Nb5MoCo4 in P4/mmm, -0.5% biaxial strain in the (001) plane
functional: PET-OMat-S (machine-learned potential)
remark: doubtful: it relaxed to a cell whose proportions differ from the given one's by over 8%
volume: 15.2 Å3/atom

HfTa$_2$W$_8$ intermetallic in C2/m, monoclinic, -0.75% uniaxial strain along [001]
functional: DFT-PBEsol
volume: 16.3 Å3/atom

Cd3HgTe4 in Fmm2, -0.75% uniaxial strain along [110]
functional: Stillinger-Weber (force field)
volume: 33.8 Å3/atom

Mg$_6$AgGa$_2$ intermetallic in P$\bar{6}$2m, hexagonal
functional: SevenNet-l3i5 (machine-learned potential)
volume: 20.2 Å3/atom

Nb2Mo5 in C2/m, +1.5% biaxial strain in the (001) plane
functional: DFT-PBEsol
volume: 16.2 Å3/atom

rhombohedral LaFeO$_3$, -2% uniaxial strain along [11-20]
functional: SevenNet-0 (machine-learned potential)
remark: doubtful
volume: 12.4 Å3/atom
lab value: unstrained LaFeO3 (Pnma): volume = 12.10 Å³/atom (50 K, diffraction)

Ba3V2O8 in R-3m, +2% biaxial strain in the (0001) plane
functional: DFT-PBEsol
volume: 15.9 Å3/atom
lab value: unstrained Ba3V2O8 (R-3m): volume = 15.79 Å³/atom (diffraction)

Na$_2$VS$_2$F in C2/m, monoclinic
functional: MACE-MPA-0 (machine-learned potential)
volume: 16.8 Å3/atom

NbVS$_2$Se$_2$ in P$\bar{3}$m1, trigonal, spins alternating (0001) planes
functional: rVV10
volume: 20.3 Å3/atom

Cu$_4$AgSn intermetallic in C2/m, monoclinic
functional: PET-MAD-S 1.6 (machine-learned potential)
remark: doubtful: it relaxed to a cell whose proportions differ from the given one's by over 8%
volume: 14.2 Å3/atom

monoclinic BaBiO$_3$ in C2/m, monoclinic, +3% uniaxial strain along [001]
functional: DFT-r2SCAN
volume: 16.8 Å3/atom
lab value: unstrained BaBiO3 (C2/m): volume = 16.51 Å³/atom (diffraction)

Cs$_2$NiBrCl$_5$ in I4mm, tetragonal, +2.4% biaxial strain in the (001) plane
functional: DFT-r2SCAN
volume: 30.9 Å3/atom

PdAu$_2$ intermetallic in Cmcm, orthorhombic
functional: EAM (force field)
volume: 16.2 Å3/atom

C$_{14}$H$_{12}$O$_8$S$_4$ in P$\bar{1}$, triclinic
functional: r2SCAN+D3(BJ)
volume: 11.0 Å3/atom
lab value: volume = 11.43 Å³/atom (100 K, diffraction)

Sc$_2$VAsO$_8$ in Amm2, orthorhombic, +1.5% biaxial strain in the (001) plane
functional: PET-OMat-S (machine-learned potential)
volume: 13.7 Å3/atom

zirconium aluminum carbide (Zr$_3$AlC) in Pm$\bar{3}$m, cubic, +1% biaxial strain in the (001) plane
functional: DFT-r2SCAN
volume: 18.7 Å3/atom

RaO in F-43m
functional: PET-MAD-S 1.6 (machine-learned potential)
volume: 28.6 Å3/atom

cesium chromium selenide (Cs$_4$CrSe$_4$) in I$\bar{4}$2m, tetragonal
functional: MACE-MPA-0+D3(BJ) (machine-learned potential)
volume: 40.4 Å3/atom

FeSi-type PtAl, +0.5% uniaxial strain along [110]
functional: DFT-PBEsol
volume: 14.4 Å3/atom

strontium scandium oxide (Sr$_2$Sc$_2$O$_5$) in P4/mmm, tetragonal
functional: DFT-PBEsol
volume: 14.1 Å3/atom

Mn2CuAu3 in Cmmm
functional: DFT-PBEsol
volume: 15.1 Å3/atom

Cd3Hg2SSe4 in R3m
functional: PET-MAD-S 1.6 (machine-learned potential)
volume: 28.5 Å3/atom

LuScMn4C4 in F222, +2.4% biaxial strain in the (001) plane
functional: DFT-PBEsol
volume: 10.9 Å3/atom

Y$_2$Si$_2$O$_7$ in Fd$\bar{3}$m, cubic, +1% uniaxial strain along [110]
functional: BLYP
volume: 10.7 Å3/atom
lab value: unstrained Y2Si2O7 (C2/m): volume = 12.92 Å³/atom (280 K, diffraction)

C4F6 in R-3m, at 6 GPa
functional: HSE06+D3
volume: 10.6 Å3/atom

CdYCu$_4$ intermetallic in F$\bar{4}$3m, cubic
functional: MS-PBEl
volume: 15.3 Å3/atom

Ga$_7$N$_5$P$_2$ in R3m, rhombohedral
functional: GFN1-xTB (tight binding)
volume: 15.9 Å3/atom

MgLa2CoC in P4/mmm
functional: DFT-r2SCAN
volume: 21.9 Å3/atom

WMo3N4 in C2/m, -2% uniaxial strain along [001]
functional: DFT-r2SCAN
volume: 10.0 Å3/atom

ZnSnGePAs in P1, triclinic, +2% biaxial strain in the (001) plane
functional: DFT-PBEsol
volume: 22.1 Å3/atom

HfSc2Pt2Ag3 in Amm2, at 20 GPa
functional: MACE-MPA-0 (machine-learned potential)
volume: 16.7 Å3/atom

barium iridium oxide (Ba$_2$IrO$_4$) in I4/mmm, tetragonal, -2% biaxial strain in the (001) plane
functional: rev-vdW-DF2
volume: 15.2 Å3/atom